First-principles data

Q: What does HSE06@PBE give for a (010) thin film of AlGa2NP2 (thickness ≈ 7 Å, indices referred to the ordered cell, Sb substituted for the outermost P)?
A: The calculated band gap is 2.17 eV.

Q: What does vdW-DF2 give for a (100)-oriented FPSrZn surface in P4/nmm, tetragonal (4.0 Å thick film)?
A: The ionization energy is 4.34 eV.

Q: What does rSCAN give for Bi3GaO6 in R3, rhombohedral?
A: The effective mass of electrons is 1.30 mₑ.

Q: What does DFT (PBE) give for In substituting for Ge (InGe) in ordered TiSi0.5Ge0.5 in Pmmm, orthorhombic (sublattice concentration 1/8) (remark: doubtful: it includes the strain energy of another functional's geometry)?
A: The substitutional energy is 1.20 eV.

Q: What does PW91 give for HfZrBr6Cl2 in P1 (remark: doubtful: it includes the strain energy of another functional's geometry)?
A: The formation energy is -1.64 eV/atom.

Task: estimate the DFT (PBE) result for a (110)-oriented CaO6V2 surface in C2/m, monoclinic (6.8 Å thick film) (remark: doubtful: it includes the strain energy of another functional's geometry).
Answer: specific surface energy 0.39 J m-2

Task: estimate the DFT-LDA result for a (001)-oriented cubic GaS8V4 surface (9.6 Å thick film) (remark: doubtful).
Answer: work function 5.32 eV

Task: estimate the DFT (PBEsol) result for Sb substituting for S (SbS) (next to 3 Hg and 1 Zn) in HgMgS4Zn2 in P3m1, trigonal (sublattice concentration 1/16) (remark: doubtful: the moment doesn't fit the electron count, so bands are partly filled on this k-mesh).
Answer: net spin magnetic moment per cell 0.555 Bohr magnetons and maximum local spin moment 0.103 Bohr magnetons

Q: What does PET-OMat-S (machine-learned potential) give for a (001)-oriented C2Ca surface in I4/mmm, tetragonal (9.5 Å thick film)?
A: The specific surface energy is 0.65 J m-2.

Task: estimate the PET-OMAD-S (machine-learned potential) result for a neutral P vacancy in CaCuP in P63/mmc (24-atom cell, from the pure elements).
Answer: ΔEf 3.79 eV

Experiment gives bulk RuS2 (Pa-3) a band gap of 1.3 eV.
Task: estimate the HSE06 hybrid DFT result for a (100)-oriented RuS2 surface in Pnnm, orthorhombic (11.3 Å thick film).
Answer: calculated band gap 0.00 eV

Task: estimate the PBE+D3(BJ) result for I2SSb2Se in Pmc21, orthorhombic (remark: doubtful).
Answer: reciprocal of the direction-averaged inverse hole effective mass 0.744 mₑ

Q: What does r2SCAN meta-GGA give for W substituting for Ta (WTa) in ordered Ta0.2Nb0.8N in P-6m2, hexagonal (sublattice concentration 1/4)?
A: The cell parameter a is 2.945 angstrom, the unit cell dimension c is 14.38 angstrom, the ⟨d⟩ from the doped site to its 6 NNs is 2.195 angstrom and the relative change in volume per atom is -0.347 %.

Q: What does DFT (PBEsol) give for In6LaLi in P4/mmm, tetragonal?
A: The N(E) within ~0.4 eV of EF is 0.458 states/eV per atom.

Q: What does DFT (PBE) give for a neutral Sb vacancy (VSb) in AlSb in P3m1, trigonal (biaxial ε∥ = +1% on (0001), 36 atoms/cell) (remark: doubtful)?
A: The net spin magnetic moment per cell is 0.248 Bohr magnetons and the maximum local spin moment is 0.012 Bohr magnetons.

Task: estimate the HSE06 hybrid DFT result for Al2As3In3P2 in Cm, monoclinic.
Answer: calculated largest eigenvalue gap in the neighborhood of the Fermi level 1.082 eV and calculated energy of the lowest unoccupied state relative to the highest occupied state 1.082 eV

Q: What does rVV10 give for V substituting for Mo (site 1 of 3) in WMo3Se2Te6 in P3m1 (1 in 9)?
A: The substitutional energy is -0.19 eV.

Task: estimate the PET-MAD-S 1.6 (machine-learned potential) result for a (010)-oriented ordered Ga0.5Al1.5S3 surface in Cm, monoclinic (3.6 Å thick film).
Answer: specific surface energy 0.46 J m-2

Task: estimate the PET-OMAD-S (machine-learned potential) result for a neutral Nb vacancy (VNb) in CMo2N2Nb in P-6m2, hexagonal (24-atom supercell, elemental reference states).
Answer: ΔEf 1.98 eV

Task: estimate the DFT (PBEsol) result for a (100)-oriented Pd2Sb2Y surface in P4/nmm, tetragonal (4.5 Å thick film) (remark: doubtful: it includes the strain energy of another functional's geometry).
Answer: specific surface energy 0.67 J m-2

In experiments on Cs2MnS2 (Ibam), a = 7.589, b = 13.781, c = 6.414 Å (diffraction, on the paper's own axes).
Q: What does DFT (PBEsol) give for Cs2MnS2 in Ibam, orthorhombic?
A: The cell parameter a is 7.224 angstrom, the cell length b is 13.73 angstrom and the unit cell dimension c is 6.390 angstrom.

Task: estimate the optB88-vdW result for an isolated sheet of alpha-Br3Ti (layer number N = 1).
Answer: work function 5.11 eV

Task: estimate the DFT (PBE) result for CGe2Si8Sn in Cm, monoclinic (remark: doubtful: the cell and its end members may not have kept one structure).
Answer: energy relative to the composition-weighted average of SnGe3Si8 and SnC3Si8 in their P1 forms 92.38 meV atom⁻¹

Task: estimate the DFT (PBEsol) result for a (010)-oriented ordered GaAs0.5P0.5 surface in Cm, monoclinic (17.6 Å thick film).
Answer: ionization energy 5.03 eV